First-principles data

Formula  Space group  Theory  Volume [Å³/atom]  lab value
Pt2Bi3Se  P-3m1, #164  r2SCAN+rVV10  25.3  -
Cu2CdSiTe2S2  C2, #5  r²SCAN  23.2  -
Ba3CrO6  R-3, #148  PBEsol  15.5  -
Hf3TaAl2C2  P3m1, #156  r2SCAN+rVV10  15.8  -
BiPtSe  P213, #198  r²SCAN  22.9  -
PrIrCl  R-3m, #166  r2SCAN+rVV10  25.6  -
Li2SnI6  P-31c, #163  r2SCAN+rVV10  33.9  -
Ba2HoTaO6  Fm-3m  r²SCAN  15.0  -
Cs2MnS2  Ibam, #72  r²SCAN  32.9  volume = 33.54 Å³/atom (diffraction)
Y3ThSb4  Cmmm  r2SCAN+rVV10  30.2  -
SrMgNi2  Pmma  r²SCAN  20.1  -
Pd4AuIn  P4/mmm, #123  r2SCAN+rVV10  15.8  -
strontium tungstate  P4/nbm, #125  r2SCAN+rVV10  14.3  -
Au3SbSe2S2  C2, #5  r2SCAN+rVV10  24.6  -
Pr2Pt6Ga  C2/m, #12  r²SCAN  18.9  -
Pb3TiO5  P21, #4  r2SCAN+rVV10  17.3  -
Nd3HoO6  R-3  HSE06  16.5  -
Pb4SeCl6  Cm  r2SCAN+rVV10  26.7  -
Ag2MgSiS4  I-42m, #121  r²SCAN  21.6  -
SrCaPb  Pnma, #62  r²SCAN  35.7  volume = 35.84 Å³/atom (diffraction)
CsBiMgSe3  Cmcm, #63  r2SCANh  32.8  -
CaBi2Ta2O9  Cmc21  r2SCAN+rVV10  13.1  volume = 13.21 Å³/atom (diffraction)
BiNi2ScO6  R3  r²SCAN  11.3  -
Ta2ReS6  Cm  optB86b-vdW  18.5  -
TiTa2Mo  F-43m, #216  r²SCAN  16.9  -
ordered Ga0.875Al0.125P  F-43m, #216  r²SCAN  20.3  -
Li3Cu2O4  C2/m, #12  r²SCAN  9.7  volume = 9.74 Å³/atom (diffraction)
Ca7Zn24PdO32  P1, #1  B3LYP  13.4  -
InAl2N3  P63mc, #186  r²SCAN  12.1  -
CeFe9Si4  I4/mcm, #140  r²SCAN  13.2  -
KLaSiS4  P21, #4  r²SCAN  26.3  -
Ba2PtSb2  C2/m, #12  PBEsol  32.5  -